DFT results

With WC, we obtain for Ni3Pt [Pmmm] (+2.4% [010] uniaxial strain) a volume per atom of 11.9 Å³ per atom. With r2SCAN, we obtain for Sn3SeTe2 [P-3m1] a volume per atom of 30.5 Å³ per atom. With PBEsol+D3, we obtain for berndtite (SnS2) [P-3m1] (+1% [1-100] uniaxial strain) a volume per atom of 21.8 Å³ per atom. Calculations on PtHfS4 [P3m1] with r2SCAN+D3(BJ) yield a volume per atom of 20.9 Å³ per atom. With PBE, we obtain for Cu2In [Amm2] a volume per atom of 15.9 Å³ per atom. Calculations on Mn2Ba2OSe2F2 [I4/mmm] (nonmagnetic calculation) with PBE yield a volume per atom of 17.9 Å³ per atom. With PET-OMat-S (machine-learned potential), we obtain for CuMnCa2O6 [P4/mmm] a volume per atom of 11.1 Å³ per atom. Calculations on purple plague (AuAl2) [Fm-3m] (-0.8% uniaxial strain along [001]) with PET-OMat-S (machine-learned potential) yield a volume per atom of 18.5 Å³ per atom. In the lab, unstrained AuAl2 (Fm-3m) shows a volume of 18.00 Å³/atom (diffraction). Calculations on NbNO [I4_1md] (-1.5% (001) biaxial strain) with PBEsol yield a volume per atom of 12.8 Å³ per atom. When unstrained NbNO (P21/c) is measured, the volume is 10.65 Å³/atom (diffraction). With PBE, we obtain for NiCo2Fe [Cmmm] (-1% (001) biaxial strain) a volume per atom of 11.0 Å³ per atom. With PET-MAD-S 1.6 (machine-learned potential), we obtain for BiAlNb6 [Pm-3] a volume per atom of 18.4 Å³ per atom. Calculations on Zn2Ag2LaNa [Cm] (+0.8% [010] uniaxial strain) with PBE yield a volume per atom of 22.6 Å³ per atom.